- RhAgTe4 (P2/m, No. 10), neutral vacant Te site (3-fold site), 24-atom cell: DFT-r2SCAN average displacement of first-nearest-neighbor atoms away from the defect site 0.036 Å, max. displacement of host atoms 0.124 Å
- Mg2C3 (C2/m, No. 12), W substituting for Mg, 1 in 16: DFT-r2SCAN (remark: doubtful) maximum local spin moment 0.939 μB
- Mo3VS6Se2 (Cm, No. 8), neutral vacant S site (site 6 of 6), 24-atom cell, from the pure elements: mBEEF (remark: doubtful: it includes the strain energy of another functional's geometry) ΔE_f 2.4 eV
- Rh2InSn, (100)-cut slab, about 9 Å thick ({110} on the underlying cubic axes): vdW-DF3-opt1 work function 4.8 eV
- ScNiAl2, (001) film, about 13 Å thick: DFT-r2SCAN work function 4.0 eV
- Ti3Ga2O (P4132, No. 213), Hg substituting for Ga, 1 in 8: vdW-DF2 (remark: doubtful: it includes the strain energy of another functional's geometry) energy of substitution 0.8 eV
- Sc5PBiAs3 (Imm2, No. 44): PET-OMat-S (machine-learned potential) ΔE_f -1.2 eV per atom
- Pt2AgS3 (P-3m1, No. 164): DFT-HSE06 calculated E_g 1.0 eV
- Ag3Zn4Al2 (C2/m), neutral Zn vacancy (next to 6 Ag, 2 Al and 4 Zn), 36-atom cell: DFT-HSE06 electronic density of states near the Fermi level (within about 0.4 eV) 0.259 states/eV per atom
- TiNbRu6 (P4/mmm, No. 123), neutral vacant Ru site (next to 4 Nb and 8 Ru), 32-atom cell, from the pure elements: DFT-PBEsol ΔE_f 2.2 eV
- FePt2Ni6 (C2/m, No. 12), (001) slab, 21.6 Å film: AM05 (remark: doubtful: it includes the strain energy of another functional's geometry) surface energy σ 2.9 J/m^2
- In2O3 (R-3): r2SCAN+D3(BJ)-ATM V/N 13 Å³/atom; vs lab value: In2O3 (R-3c): volume 12.61 Å³/atom (diffraction)
- RuNi2Cu (P-6m2, No. 187), neutral vacant Ni site, 36-atom cell, from the pure elements: DFT-r2SCAN ΔE_f 1.6 eV
- CdSn5Se6 (C2/m, No. 12), neutral Sn-on-Se antisite (site 2 of 2), 36-atom cell, from the pure elements: DFT-r2SCAN ΔE_f 1.8 eV
- BaSr2Cu (R3m, No. 160), neutral Sr-on-Ba antisite, 28-atom cell: DFT-HSE06 electronic density of states near the Fermi level (within about 0.4 eV) 0.890 states/eV per atom
- SrFeRhAs2 (I-4m2, No. 119), neutral Rh-on-Fe antisite, 25-atom cell: DFT-PBEsol electronic density of states near the Fermi level (within about 0.4 eV) 0.537 states/eV per atom
- IrRhNi2 (P4mm, No. 99), Cu substituting for Ni (next to 4 Ir and 8 Ni), 1 in 16: DFT-PBEsol energy of substitution 0.2 eV
- BaIrAlO6 (P312, No. 149), (11-20) slab, 5.1 Å film: HSEsol ionisation energy 7.0 eV
- Ba3SnN (P63/mmc, No. 194): DFT-HSE06 electronic density of states near the Fermi level (within about 0.2 eV) 0.818 states/eV per atom
- NaCl-type CdSe, Sr substituting for Cd, 1 in 16: DFT-PBEsol electronic density of states near the Fermi level (within about 0.4 eV) 0.337 states/eV per atom
- Ta5W3 (P4/mmm), (110) surface, 4.6 Å film: optB88-vdW (remark: doubtful) electronic density of states near the Fermi level (within about 0.2 eV) 1.087 states/eV per atom
- CoPd2Ni4 (R3m): DFT-PBEsol lattice constant a 2.575 Å, unit-cell parameter c 43.14 Å, crystallographic density D_x 10.19 g/cm³, average nearest-neighbor distance ⟨d_NN⟩ 2.491 Å, minimum distance between any two atoms 2.429 Å
- zircon-type YVO4, Ge substituting for vanadium, 1 in 6: DFT-HSE06 calculated maximum bandgap in the neighbourhood of the Fermi energy 3.804 eV, calculated E_gap (HOMO-LUMO) 0.733 eV, net spin magnetic moment per cell 1 μB, maximum local spin moment 0.204 μB; vs lab value: undoped YVO4 (I41/amd): band gap 3.7 eV (phosphor host, Eu activated)
- Au2Cu3Zn3 (Pmmm, No. 47), neutral Zn-on-Au antisite, 32-atom cell: DFT-PBEsol electronic density of states near the Fermi level (within about 0.4 eV) 0.274 states/eV per atom
- MnPt4PdAs (P4/mmm), neutral Pt-on-Pd antisite, 28-atom cell: DFT-r2SCAN electronic density of states near the Fermi level (within about 0.4 eV) 0.386 states/eV per atom, spin polarization near E_F 21.79 %, net spin magnetic moment per cell 18.67 μB, maximum local spin moment 4.279 μB
- LaCu2F6 (C2/m, No. 12), (110) slab, 3.7 Å film: DFT-HSE06 total magnetic moment per atom 0.1 Bohr magnetons per atom
- B2 ZrCo (Pm-3m), (110) surface, 13.3 Å film: DFT-PBEsol (remark: not the ground state) total magnetic moment per atom 0.0 Bohr magnetons per atom
- CaMgF4 (C2/c, No. 15), neutral Cu in an interstitial position, 24-atom cell: HSE12s calculated E_gap (HOMO-LUMO) 1.156 eV, net spin magnetic moment per cell 1 μB, maximum local spin moment 0.150 μB
- In2Ga2SSe3 (Pm, No. 6), 2D form, 2 layers: mTASK (remark: doubtful) ionisation energy 6.0 eV
- V6ZnHgN (I4/mmm, No. 139): DFT-r2SCAN crystallographic density D_x 8.305 g/cm³, average nearest-neighbor distance ⟨d_NN⟩ 2.284 Å, lattice constant a 5.748 Å, unit-cell parameter c 14.18 Å, mean interatomic distance between zinc and its 12 nearest neighbouring atoms 2.734 Å, mean interatomic distance between mercury and its 12 nearest neighbouring atoms 2.784 Å
- RhClI2 (C2/m, No. 12), 2D form, 1 layer: MS0 electron affinity 4.2 eV
- TiNb14Al (P4/mmm, No. 123), neutral vacant Nb site (site 1 of 5), 32-atom cell, from the pure elements: MACE-MPA-0 (machine-learned potential) ΔE_f 2.6 eV